Q: What does r2SCAN+D3(BJ) give for rhombohedral Mg2SnGeO6 (space group R3, rhombohedral)?
A: The calculated widest gap near the Fermi level is 3.891 eV and the calculated gap between filled and empty levels is 3.891 eV.

Task: estimate the GGA-PBEsol result for orthorhombic lithium gallium sulfide (LiGaS2) (space group Pmn21, orthorhombic).
Answer: lattice constant a 3.803 Å, lattice constant b 7.950 Å and lattice constant c 5.363 Å

Q: What does PET-OMAD-S+D3(BJ) (machine-learned potential) give for Br substituting for Se (site 1 of 2) in Mg2SSe (space group R3m) (1 in 8)?
A: The substitution energy is 0.20 eV.

Q: What does r²SCAN give for the (110) surface of zinc-blende CdTe (space group F-43m) (11.3 Å film)?
A: The electron affinity is 3.79 eV.
When CdTe (F-43m) is measured, the electron affinity is 4.28 eV (p-type).

Task: estimate the GGA-PBEsol result for an ultrathin sheet of In3Ga3Se4Te2.
Answer: hole mass (harmonic mean over directions) 0.256 m_e

Q: What does GGA-PBE give for an ultrathin sheet of rhombohedral rhenium silver chloride (ReAg2Cl6) (space group R-3, rhombohedral) (1 layer thick)?
A: The largest spin moment on one atom is 2.587 μB.

Task: estimate the HSE06@PBE result for a hafnium substitutional on bismuth (Hf_Bi) in hexagonal Bi2Si3O9 (space group P63/m, hexagonal) (1 of 4 replaced).
Answer: calculated widest gap near the Fermi level 2.628 eV, calculated gap between filled and empty levels 1.330 eV and largest spin moment on one atom 0.275 μB

Task: estimate the rVV10 result for tetragonal Ti-Au-Cu compound TiAuCu2(110) (space group P4/mmm, tetragonal) (8.9 Å thin film) (remark: doubtful: it includes the strain energy of another functional's geometry).
Answer: surface energy 1.42 J/m²

Q: What does GGA-PBE give for orthorhombic ZrTiGe2Si2(110) (space group F222, orthorhombic) (4.4 Å thin film)?
A: The calculated band gap is 0.00 eV.

Task: estimate the LDA result for rock salt HfN(001) (space group Fm-3m, cubic) (4.5 Å thin film).
Answer: work function 3.28 eV
Measurements on HfN (Fm-3m) find a work function of 3.7 eV.

Q: What does r²SCAN give for delafossite PdCoO2 (space group R-3m, rhombohedral)?
A: The density of states within about 0.4 eV of the Fermi level is 0.162 states/eV per atom.

Task: estimate the GGA-PBEsol result for a slab model of the (100) surface of Ti2SiGe (approximately 7 Å thick, indexed in the ordered unit cell, with V on the outermost Ti sites).
Answer: work function 4.47 eV

Q: What does GGA-PBEsol give for orthorhombic Na3LiAgCl3Br2 (space group Imm2, orthorhombic)?
A: The mean distance from Li to its 6 nearest neighbours is 2.756 Å.

Q: What does HSE06 give for In6Te2Se3S (space group Cm) (remark: doubtful: it includes the strain energy of another functional's geometry)?
A: The energy of mixing from In6Se5S and In6Te5S in the Cm structure is 8.979 meV/atom.

Task: estimate the r²SCAN result for a neutral vacancy on the mercury sublattice (V_Hg) (site 3 of 3) in monoclinic Cd2Hg3Se2Te3 (space group Cm, monoclinic) (30 atoms per supercell).
Answer: calculated widest gap near the Fermi level 0.226 eV and calculated gap between filled and empty levels 0.000 eV

Task: estimate the rev-vdW-DF2 result for trigonal GeBiSb3Te7 (space group P3m1, trigonal).
Answer: bulk modulus 36 GPa

Q: What does MACE-MPA-0 (machine-learned potential) give for monoclinic NaBiZrTiO6 (space group Cm, monoclinic)?
A: The volume is 17.0 Å³ per atom.

Q: What does r2SCAN+D3(BJ) give for a tellurium substitutional on arsenic (Te_As) in orthorhombic strontium gold arsenide (SrAuAs) (space group Cmcm, orthorhombic) (+3% biaxial strain in the (10-10) plane (indexed on the ordered cell), 1 in 8)?
A: The calculated gap between filled and empty levels is 0.000 eV.

Q: What does r²SCAN give for Ga2AlP3 (space group Cc)?
A: The formation energy is -0.59 eV per atom.

Task: estimate the GGA-PBEsol result for a neutral cobalt antisite on the iron site (Co_Fe) in orthorhombic iron cobalt boride (FeCoB2) (space group Pmn21, orthorhombic) (32 atoms per supercell).
Answer: mean outward shift of the defect site's first shell of neighbours -0.011 Å and largest shift of a host atom 0.029 Å

Task: estimate the GGA-PBEsol result for cubic K-In compound KIn3(110) (space group Fm-3m, cubic) (5.4 Å thin film).
Answer: surface energy 0.17 J/m²

Q: What does PBE+D3(BJ) give for monoclinic Zn2SnSiN4 (space group Pc, monoclinic)?
A: The hole mass (harmonic mean over directions) is 0.916 m_e.

Task: estimate the GGA-PBEsol result for ScMo2Ga4 (space group I4/mmm).
Answer: density of states within about 0.2 eV of the Fermi level 0.485 states/eV per atom

Task: estimate the LDA (VWN) result for trigonal calcium zinc antimonide (CaZn2Sb2) (space group P-3m1, trigonal).
Answer: calculated band gap 0.00 eV
In the lab, it shows a band gap of 0.26 eV (polycrystal, thermal gap from the Seebeck maximum).

Task: estimate the r²SCAN result for a phosphorus substitutional on oxygen (P_O) (site 2 of 3) in monoclinic Te2GeO6 (space group P21/c, monoclinic) (1 of 24 replaced) (remark: doubtful: it includes the strain energy of another functional's geometry).
Answer: substitution energy 4.89 eV

Q: What does GGA-PBEsol give for the (11-20) surface of θ-TaN (space group P-6m2) (10.2 Å film)?
A: The surface energy is 3.46 J/m².

Q: What does PBE+D3(BJ) give for 2H-GaP?
A: The calculated band gap is 1.33 eV.
Experiment gives GaP (wurtzite, P63mc) a band gap of 2.13 eV (nanostructure, 4 K).

Task: estimate the GGA-PBEsol result for a neutral vacancy on the magnesium sublattice (V_Mg) in orthorhombic magnesium zinc oxide (MgZnO2) (space group Pmn21, orthorhombic) (32-atom supercell under +0.8% (001) biaxial strain ({0001} of the parent hexagonal lattice), pure-element chemical potentials) (remark: doubtful: it includes the strain energy of another functional's geometry).
Answer: formation energy 8.32 eV

Q: What does GGA-PBEsol give for a molybdenum substitutional on niobium (Mo_Nb) (site 1 of 3) in monoclinic tantalum niobium phosphide (TaNb2P3) (space group C2, monoclinic) (x_Mo = 8.33%)?
A: The calculated gap between filled and empty levels is 0.000 eV.

Q: What does MACE-MPA-0 (machine-learned potential) give for monoclinic Sr4Hf2ZrSnO12 (space group P2/m, monoclinic)?
A: The formation energy is -3.23 eV per atom.

Task: estimate the GGA-PBE result for monoclinic W-Mo compound W3Mo4(001) (space group C2/m, monoclinic) (15.7 Å thin film).
Answer: work function 3.80 eV

Q: What does GGA-PBEsol give for tetragonal copper titanium sulfide (Cu4TiS4) (space group I-42m, tetragonal)?
A: The calculated smallest direct gap is 1.719 eV.